Calculated properties

Sr2AuSb (space group Fm-3m, no. 225) / PET-OMAD-S (machine-learned potential) (remark: without LO-TO splitting) / highest Γ-point phonon frequency: 121 cm^-1
OsOI2 (space group Immm) / r2SCAN+D3(BJ) (remark: without LO-TO splitting) / highest Γ-point phonon frequency: 774 cm^-1
Cs2MoOF5 (space group I4mm, no. 107) / PET-OMat-S+D3(BJ) (machine-learned potential) (remark: without LO-TO splitting) / highest Γ-point phonon frequency: 848 cm^-1
Sn6Se5Te (space group C2/m, no. 12) / DFT-PBEsol (remark: without LO-TO splitting) / highest Γ-point phonon frequency: 134 cm^-1
Sb2SSeTe (space group P21/m, no. 11), (010) plane strained biaxially by +3%, remaining dimensions unchanged / r2SCAN+D3(BJ) (remark: without LO-TO splitting) / highest Γ-point phonon frequency: 278 cm^-1
PtPdSe4 (space group P21/c, no. 14), (001)-plane biaxial strain: +1.5% / r2SCAN+rVV10 (remark: without LO-TO splitting) / highest Γ-point phonon frequency: 259 cm^-1
Ta3Pb (space group P4/mmm) / HISS (remark: without LO-TO splitting) / highest Γ-point phonon frequency: 196 cm^-1
Pd5Sn (space group C2/m, no. 12), (010)-plane biaxial strain: +3% / DFT-PBEsol (remark: without LO-TO splitting) / highest Γ-point phonon frequency: 206 cm^-1
RuIrNi2Si8 (space group P4/mmm, no. 123) / DFT-PBEsol (remark: without LO-TO splitting) / highest Γ-point phonon frequency: 433 cm^-1
RhNiAg4 (space group Pmmm, no. 47) / hybrid DFT (HSE06) (remark: doubtful; without LO-TO splitting) / highest Γ-point phonon frequency: 184 cm^-1
BaAgN2 (space group P4/mmm) / DFT-PBEsol (remark: without LO-TO splitting) / highest Γ-point phonon frequency: 526 cm^-1
CaCu2SiS4 (space group I-42m, no. 121), under uniaxial strain of +0.8% in the [100] direction / hybrid DFT (HSE06) (remark: without LO-TO splitting) / highest Γ-point phonon frequency: 524 cm^-1
FeAu5 (space group Cmmm, no. 65) / DFT (r2SCAN) (remark: without LO-TO splitting) / highest Γ-point phonon frequency: 162 cm^-1
BeCdSe2 (space group P-4m2, no. 115) / DFT (r2SCAN) (remark: without LO-TO splitting) / highest Γ-point phonon frequency: 488 cm^-1
Cd5S2Se3 (space group R-3m, no. 166) / DFT (r2SCAN) (remark: without LO-TO splitting) / highest Γ-point phonon frequency: 262 cm^-1
Sc3Y2Al2N7 (space group R-3m, no. 166) / DFT-PBEsol (remark: without LO-TO splitting) / highest Γ-point phonon frequency: 674 cm^-1
Ga2O3 (space group Pbcn), +0.5% biaxial strain in the (010) plane / hybrid DFT (HSE06) (remark: without LO-TO splitting) / highest Γ-point phonon frequency: 732 cm^-1; vs experimental value: unstrained Ga2O3 (monoclinic beta, C2/m): highest zone-centre phonon = 766.7 cm⁻¹ (single crystal, 300 K, Raman scattering)
Sn6Si3Ge (space group R3m, no. 160), P = 3 GPa / PET-OMAD-S (machine-learned potential) (remark: without LO-TO splitting) / highest Γ-point phonon frequency: 372 cm^-1
CaBeSe2 (space group Cm, no. 8) / PET-OMAD-S (machine-learned potential) (remark: without LO-TO splitting) / highest Γ-point phonon frequency: 611 cm^-1
TaPd2Ni (space group P4/mmm), -3.6% biaxial strain in the (001) plane, other dimensions held / DFT-PBEsol (remark: without LO-TO splitting) / highest Γ-point phonon frequency: 275 cm^-1
L10 VIr (space group P4/mmm), +0.5% biaxial strain in the (100) plane / DFT (r2SCAN) (remark: without LO-TO splitting) / highest Γ-point phonon frequency: 240 cm^-1
Ge3Si (space group P3m1, no. 156) / DFT-PBEsol (remark: without LO-TO splitting) / highest Γ-point phonon frequency: 463 cm^-1
TiGeO4 (space group I-4m2, no. 119) / SevenNet-l3i5 (machine-learned potential) (remark: without LO-TO splitting) / highest Γ-point phonon frequency: 677 cm^-1
CaCoS2O8 (space group C2/m, no. 12) / DFT (r2SCAN) (remark: without LO-TO splitting) / highest Γ-point phonon frequency: 1230 cm^-1
Pb4Zr3O10 (space group I4/mmm, no. 139), using the Ba4Zr3O10 cell parameters / HISS (remark: without LO-TO splitting) / highest Γ-point phonon frequency: 678 cm^-1
Hg2CdSeTe2 (space group Imm2), at 3 GPa / DFT (r2SCAN) (remark: without LO-TO splitting) / highest Γ-point phonon frequency: 187 cm^-1
InS (indium(II) sulfide) (space group Pnnm, no. 58), (001)-plane biaxial strain: +0.5% / DFT-PBEsol (remark: without LO-TO splitting) / highest Γ-point phonon frequency: 316 cm^-1; vs experimental value: unstrained InS (Pnnm): highest zone-centre phonon = 317.6 cm⁻¹ (single crystal, 300 K, Raman scattering)
CdPbTeO6 (space group P312, no. 149) / BEEF-vdW (remark: without LO-TO splitting) / highest Γ-point phonon frequency: 617 cm^-1
MgIn2SnAs4 (space group I-42m, no. 121), (001)-plane biaxial strain: +0.5% / DFT-PBEsol (remark: without LO-TO splitting) / highest Γ-point phonon frequency: 283 cm^-1
BaAu3Ga2 (space group P6/mmm, no. 191), using the BaPd3Ga2 cell parameters / hybrid DFT (HSE06) (remark: without LO-TO splitting) / highest Γ-point phonon frequency: 224 cm^-1
LiRhNiIn (space group F-43m, no. 216) / DFT-PBEsol (remark: without LO-TO splitting) / highest Γ-point phonon frequency: 397 cm^-1
BaPd2Ag4 (space group I4/mmm) / DFT-PBEsol (remark: without LO-TO splitting) / highest Γ-point phonon frequency: 190 cm^-1